Computed values

According to r²SCAN+rVV10, Sr2AgBiSe4 (Cmmm, no. 65) has an E_form of -1.31 eV/atom.
According to r2SCAN meta-GGA, CaPt5P (P4/mmm, no. 123) has a cell volume per atom of 16.1 A^3/atom.
At the a learned potential, harmonic, on a structure that the potential relaxed and DFT didn't level, CsSbF6 (Cmmm, no. 65) shows a wavenumber of the lowest-lying q = 0 optical phonon computed with an ML potential (negative for an unstable mode) of -34 cm-1, a MLIP highest zone-center phonon frequency without the non-analytical correction of 669 cm-1, a phonon ω_min over cell-doubling q (ML potential, < 0 if imaginary) of -44 cm-1, a MLIP minimum phonon frequency ω_min (negative if imaginary, otherwise 0) of -44 cm-1 and a highest phonon frequency from a machine-learned interatomic potential of 710 cm-1.
At the r²SCAN+rVV10 level, Ba3InSe4Cl (I4/mcm, no. 140) shows a cell volume per atom of 30.6 A^3/atom. In experiments on it, the volume is 30.39 Å³/atom (153 K, diffraction).
At the r²SCAN+rVV10 level, TlSmSe2 (R-3m, no. 166) shows a mass density of 7.16 g/cm^3 and a ΔE vs. competing phases of -49 meV per atom. In experiments on TlSmSe2 (monoclinic), the density is 6.94 g/cm³ (X-ray).
According to r²SCAN+rVV10, Li3TlCl6 (C2/m, no. 12) has an E_form of -1.63 eV/atom.
At the r²SCAN+rVV10, from the Fermi surface level, NbWO3Cl4 (Cm) shows a directionally averaged Drude plasma energy of 0.71 eV.
At the r2SCAN meta-GGA level, MgGeP2 (P-4m2, no. 115) shows a cell volume per atom of 21.9 A^3/atom.
At the r2SCAN meta-GGA level, KCaRhH6 (F-43m, no. 216) shows an E_form of -0.53 eV/atom.
According to r²SCAN+rVV10, Pb4SeBr6 (Cm, no. 8) has a ΔE vs. competing phases of 23 meV per atom.
According to HSE06 hybrid DFT, CsSbI4 (Cmcm, no. 63) has a calculated minimum direct band gap of 0.86 eV.
According to HSE06, on the structure from r²SCAN, K2SiF6 (P-3m1, no. 164) has a high-frequency dielectric constant (HSE06) of 1.92.
According to r²SCAN+rVV10, Na3PS4 (Pmn2_1, no. 31) has a mass density of 1.87 g/cm^3, a ΔE vs. competing phases of 76 meV per atom and an atomisation energy per atom of 3.39 eV/atom. As measured, Na3PS4 (cubic, I-43m) has a density of 2.2 g/cm³ (approximate value).
According to r2SCAN meta-GGA, LiAgF4 (Pbam) has a cell volume per atom of 12.3 A^3/atom.
At the r2SCAN meta-GGA level, InOI (Pmmn) shows an ε∞ (r2SCAN) of 4.78.
According to r²SCAN+rVV10, RhTe2 (Pnnm, no. 58) has an E_form of -0.43 eV/atom.
At the r2SCAN meta-GGA level, LiRe2 (P6_3/mmc, no. 194) shows a mass density of 13.98 g/cm^3, a ΔE vs. competing phases of 236 meV per atom, an atomisation energy per atom of 5.32 eV/atom and a total DOS at the Fermi energy of 0.38 per eV per atom.
According to r²SCAN+rVV10, cubic antiperovskite Rb3OBr has a magnetic moment of 0.00 μB/atom.
At the derived from r²SCAN+U and from harmonic phonons (PBEsol) level, CoSnF6 (R-3) shows a CV per unit volume at 298 K from PBEsol harmonic phonons of 2.62 MJ/(m³·K).
At the HSE06 hybrid DFT level, SnO2 (Pnma, no. 62) shows a calculated band-gap energy of 3.28 eV. Experimentally, SnO2 (phase not stated) has a band gap of 3.6 eV (bulk, approximate).
According to linear response in r²SCAN, ZrTiNb4 (P-3m1) has a λe-ph of 1.29.
According to r2SCAN meta-GGA, YbNi2B2C (I4/mmm, no. 139) has a maximum phonon frequency ω_max at the Gamma point (no NAC) of 1292 cm-1, a min. optical phonon freq. of 117 cm-1 and an RMS phonon frequency of 478 cm-1.
According to r2SCAN meta-GGA, CaMg7Pd (P312, no. 149) has an E_form of -0.10 eV/atom.
At the r2SCAN meta-GGA level, K2TiO3 (Cmc2_1, no. 36) shows a cell volume per atom of 19.0 A^3/atom.